When bulk GeS0.5Se0.5 (alloy, Pnma) is measured, the smallest direct gap is 1.38 eV (polarised absorption and photoreflectance). With HSE06@PBE, we obtain for a 2D slab of ordered GeS0.5Se0.5 (P2_1/m) (4-layer stack) a theoretical direct gap E_g,dir of 1.747 eV.

Calculations on a sheet of As2Sb2SeTe5 (Pm) (2 layers) with PBE+D3(BJ) (remark: doubtful) yield an EA of 4.07 eV.

Calculations on ordered Ga0.5Al0.5N (11-20) (R3m) (slab thickness = 9.4 Å) with LAK yield an EA of 3.30 eV.

With SevenNet-0 (machine-learned potential), we obtain for C3 Hf1 Ta2 (P-3m1) a formation enthalpy of -0.79 eV per atom.

Calculations on Ge1 Pd1 W1 (P-62m) with PBEsol yield an average volume per atom of 14.9 A^3/atom.

With PBE, we obtain for a 2D slab of Nb2 Pd1 S6 a work function of 5.59 eV.

With PBE+rVV10L, we obtain for Mg1 O5 Zr2 (001) (Cmcm) (slab thickness = 15.6 Å) a theoretical direct gap E_g,dir of 3.842 eV.

With PBEsol, we obtain for a (100) thin film of Ag1 Cu2 Sn1 (~9 Å thick, indexed on the ordered crystal's axes, outermost Sn replaced by Ta) a theoretical band-gap energy of 0.00 eV.